Computed values

- Ca2MgZnGa4Al2 [C222]: HSE06 computed band gap 0.00 eV
- O<sub>6</sub>Sc<sub>2</sub>SnZn [R3, #146], -2% uniaxial deformation along [0001]: evGW0@r2SCAN computed band gap 5.37 eV
- AlGaLu<sub>6</sub>N<sub>2</sub> [Fm-3m, #225], fixed Sc<sub>6</sub>AlGaN<sub>2</sub> cell: HSE06 computed band gap 0.00 eV
- HfNb<sub>2</sub>S<sub>6</sub> [P-31m, #162]: HSE06+D3(BJ) computed band gap 0.00 eV
- MgGa2Se4 [I-42m]: GW (G0W0@HSE06) computed band gap 2.75 eV [experimental value: MgGa2Se4 (defect chalcopyrite-like, tetragonal, I-4): band gap 2.96 eV (powder, 300 K, UV-Vis-NIR diffuse reflectance)]
- BeMg<sub>3</sub>Se<sub>4</sub> [I-42m, #121]: GW (G0W0@r2SCAN) computed band gap 4.42 eV
- NbCu [Cmcm], on the lattice of NbIr: HISS+SOC computed band gap 0.00 eV
- AgGaSc [P6<sub>3</sub>/mmc, #194]: r²SCAN computed band gap 0.00 eV
- CoFeMnSi [F-43m, #216]: HSE06 (remark: doubtful) computed band gap 0.00 eV
- Nb<sub>4</sub>Ta<sub>3</sub> [I4/mmm, #139], biaxially strained by -0.75% in the (110) plane: HSEsol computed band gap 0.00 eV
- AsB<sub>4</sub>N<sub>3</sub> [P3m1, #156]: GFN1-xTB (tight binding) computed band gap 0.28 eV
- AgAuNa<sub>6</sub>O<sub>2</sub> [P-6m2, #187]: HSE06 computed band gap 1.42 eV
- AgHg2InSeS3 [Cm]: HSE06 computed band gap 0.59 eV
- CdCu<sub>2</sub>O<sub>8</sub>V<sub>2</sub>Zn [C2/m, #12], biaxially strained by +1.5% in the (001) plane: vdW-DF3-opt2 computed band gap 1.18 eV
- Bi<sub>2</sub>LaNi [P4/nmm, #129], fixed LaPdBi<sub>2</sub> cell: HSE06 computed band gap 0.00 eV
- BaCdGe<sub>2</sub>Mg [F222, #22]: PBEsol+D3 computed band gap 0.00 eV
- MoV<sub>6</sub>W<sub>3</sub> [Amm2, #38]: HISS computed band gap 0.00 eV
- Au<sub>5</sub>SrZn [I-4m2, #119]: HSE12s+SOC computed band gap 0.00 eV
- wurtzite beryllia [P6<sub>3</sub>mc, #186]: revM11 computed band gap 15.72 eV [experimental value: band gap 10.6 eV (wurtzite)]
- MgZn2Se3 [I-4m2], -3% biaxial strain in the (001) plane: HSE06 computed band gap 2.77 eV
- Zn2SSe [R3m], +2% biaxial strain in the (0001) plane, other dimensions held: HSE06 computed band gap 2.51 eV
- potassium metagallate (KGaO<sub>2</sub>) [P6<sub>3</sub>/mmc, #194], fixed KScO<sub>2</sub> cell: HSE06 computed band gap 3.84 eV
- AuCs<sub>2</sub>H<sub>5</sub> [I4mm, #107]: PBEsol+D3 computed band gap 1.29 eV
- CdMg<sub>2</sub>Te<sub>4</sub>Zn [P-4m2, #115], biaxially strained by +1% in the (110) plane: N12-SX computed band gap 2.37 eV